Simulation summary

- GaB2P3 [P3m1]: PET-OMAD-S (machine-learned potential) elastic constant C44 43.58 GPa, Poisson's ratio (Hill average) 0.283, Vickers hardness (empirical estimate) 9.433 GPa, longitudinal speed of sound in a polycrystal 7.548 km/s, transverse speed of sound in a polycrystal 4.153 km/s, elastic Debye temperature 570.7 K
- ScInN2 [I-42d]: LDA (VWN) theoretical band gap 1.87 eV
- MoTiC2 [P-3m1]: DFT (PBEsol) resistivity at 300 K 58.9 μΩ cm
- GaN, -3% uniaxial strain along [0001]: GFN1-xTB (tight binding) volume 12.7 Å³ per atom [expt.: unstrained GaN (P63mc): volume 11.52 Å³/atom (diffraction)]
- LiRhIn2 [Fm-3m]: rSCAN density of states within about 0.2 eV of the Fermi level 0.350 states/eV per atom, mean Fermi velocity 9.538 10⁵ m/s
- Li [Fm-3m]: DFT (PBE) volume 20.2 Å³ per atom [expt.: volume 21.35 Å³/atom (diffraction)]
- PbMg2N2 [P-3m1], on the lattice of CaMg2N2: DFT (PBEsol) (remark: doubtful: the gap is so narrow that the bands may be crossed or inverted) theoretical smallest direct gap 0.219 eV
- NaCl, +0.8% uniaxial strain along [110]: DFT (PBEsol) density 2.209 g/cm³, mean distance to the nearest neighbour 2.795 Å, shortest distance from Cl to its first shell of neighbours 2.795 Å, longest distance from Cl to its first shell of neighbours 2.804 Å, mean transverse strain -0.225 % [expt.: unstrained NaCl (halite, Fm-3m): density 2.17 g/cm³ (298 K)]
- MgZnO2 [P3m1], +1.5% biaxial strain in the (0001) plane: DFT (PBEsol) lattice constant a 3.314 Å, lattice constant c 5.023 Å, density 4.229 g/cm³, mean distance to the nearest neighbour 1.982 Å, shortest distance from Mg to its first shell of neighbours 1.976 Å, longest distance from Mg to its first shell of neighbours 1.998 Å
- Heusler TiAu2In: WC density of states within about 0.2 eV of the Fermi level 0.585 states/eV per atom, mean Fermi velocity 3.969 10⁵ m/s
- K2NiF4-type Ba2SnO4: DFT (PBEsol) bulk modulus 110 GPa
- Li3Au [Fm-3m]: DFT (PBEsol) elastic constant C44 28.30 GPa, Poisson's ratio (Hill average) 0.368
- Ti2CGe MAX phase, +1.5% uniaxial strain along [0001], other dimensions held: LDA (VWN) theoretical band gap 0.00 eV [expt.: unstrained Ti2CGe (P63/mmc): band gap 0 eV (a metal, no gap)]
- In2GaN3 [P-3m1]: HSE06 hybrid DFT theoretical smallest direct gap 1.796 eV
- SiO2 [Cc]: r2SCAN meta-GGA shortest distance from O to its first shell of neighbours 1.603 Å, longest distance from O to its first shell of neighbours 1.616 Å
- K2HCl [P4/mmm]: PET-OMAD-S (machine-learned potential) bulk modulus 16 GPa
- YIr2Si2 [I4/mmm]: MACE-MPA-0 (machine-learned potential) energy of formation -1.09 eV per atom
- yellow TlI: r2SCAN meta-GGA volume 40.1 Å³ per atom [expt.: volume 38.86 Å³/atom (diffraction)]
- Ga3NP2 [I-4m2], +1.5% biaxial strain in the (001) plane: DFT (PBEsol) energy relative to the unstrained cell 3.160 meV/atom
- GePbC2 [P-4m2]: DFT (PBEsol) lowest optical phonon at the zone centre (negative if imaginary) 134.1 cm⁻¹, mean lattice thermal conductivity at 300 K 85.80 W/(m K), lattice thermal conductivity across the c axis at 300 K 99.02 W/(m K), lattice thermal conductivity along the c axis at 300 K 59.35 W/(m K), mean lattice thermal conductivity at 300 K with a single isotope of each element 110.9 W/(m K)
- BeZnS2 [P-4m2], -3.6% uniaxial strain along [001]: HSE06 hybrid DFT theoretical smallest direct gap 4.058 eV
- Mg2NiAgSb2 [P-4m2]: DFT (PBEsol) density 6.276 g/cm³, mean distance to the nearest neighbour 2.649 Å, mean distance from Ni to its 8 nearest neighbours 2.632 Å, mean distance from Ag to its 8 nearest neighbours 2.776 Å
- YTiGa [P4/nmm]: DFT (PBEsol) resistivity at 300 K 94.9 μΩ cm
- K3OI [Pm-3m]: DFT (PBEsol) mean electron mass 0.31 electron masses